Simulation summary

* N1 Sc1, (001)-oriented slab, ~11 Å thick, outermost Sc replaced by Al: DFT (LDA) ionisation energy 5.5 eV
* InGa3AsPSb2 (Cm), (010) surface, 8.4 Å film: DFT (LDA) ionisation energy 4.9 eV
* (10-10)-oriented Al1 N1 surface, t_film = 5.4 Å: HSE06@PBE ionisation energy 6.6 eV [experiment: Al1 N1 (P63mc): ionisation energy = 9.5 eV (air-exposed epitaxial film, unchanged after sputter and anneal, synchrotron ARUPS)]
* (100)-oriented O4 Sn1 Ti1 surface (Pmn21, orthorhombic), t_film = 4.6 Å: PBEsol+U ionisation energy 5.9 eV
* Hf1 O2, (100)-oriented slab, ~9 Å thick, outermost Hf replaced by Ti: DFT (LDA) ionisation energy 6.1 eV
* MgAl2H8 (P-3m1), sheet, 2 layers: SCAN ionisation energy 8.1 eV
* (11-20)-oriented Se1 Te1 Zn2 surface (P3m1, trigonal), t_film = 8.3 Å: HSE06@PBE ionisation energy 6.0 eV
* Hf3S5Te, sheet: DFT-PBE (remark: doubtful) ionisation energy 5.1 eV
* GeSiO4 (P-421m), (100) surface, 8.7 Å film: DFT-PBE ionisation energy 8.4 eV
* Pd2TeSe3 (P21), (100) surface, 12.1 Å film: DFT-PBE ionisation energy 4.8 eV
* (100)-oriented Hf1 O4 Ti1 surface (I-4m2, tetragonal), t_film = 7.8 Å: DFT-HSE06 ionisation energy 7.9 eV
* (10-10)-oriented O1 Zn1 surface, t_film = 11.2 Å: RPBE+D3 ionisation energy 5.6 eV [experiment: ionisation energy = 8 eV ((10-10) face)]
* (100)-oriented O4 Ti1 Zr1 surface (P21, monoclinic), t_film = 9.9 Å: revTPSS ionisation energy 7.3 eV
* (11-20)-oriented As2 In5 P1 Sb2 surface (R3m, rhombohedral), t_film = 8.9 Å: DFT (LDA) ionisation energy 5.0 eV
* Li2 Te1, (111)-oriented slab, ~11 Å thick, outermost Li replaced by Cu: HSE03 ionisation energy 5.5 eV
* (100)-oriented As1 Ga2 N1 surface (Pmn21, orthorhombic), t_film = 3.6 Å: DFT-r2SCAN ionisation energy 5.7 eV
* (110)-oriented NaCl-type LiI surface, t_film = 8.5 Å: DFT-PBEsol ionisation energy 5.8 eV [experiment: LiI (Fm-3m): ionisation energy = 7.3 eV (photoemission threshold)]
* (11-20)-oriented Al2 N1 P1 surface (R3m, rhombohedral), t_film = 5.2 Å: DFT-PBEsol ionisation energy 5.2 eV
* Ge2 S1 Se3 Sn2, freestanding sheet: r2SCAN+rVV10 (remark: doubtful) ionisation energy 4.8 eV
* (001)-oriented wolframite-type ZnWO4 surface, t_film = 9.9 Å: DFT-PBEsol ionisation energy 7.8 eV
* (11-20)-oriented wurtzite GaAs surface (P63mc, hexagonal), t_film = 6.0 Å: WC ionisation energy 5.3 eV [experiment: GaAs (phase not stated): ionisation energy = 5.47 eV (photothreshold)]
* monoclinic ZrO2 (P21/c), (010) surface, 7.9 Å film: DFT-PBE ionisation energy 3.7 eV
* β-Ga2O3 (C2/m), (100) surface, 17.7 Å film: DFT-PBE ionisation energy 6.9 eV
* (010)-oriented Al1 B2 N3 surface (Cm, monoclinic), t_film = 6.6 Å: HSE06@PBE ionisation energy 5.9 eV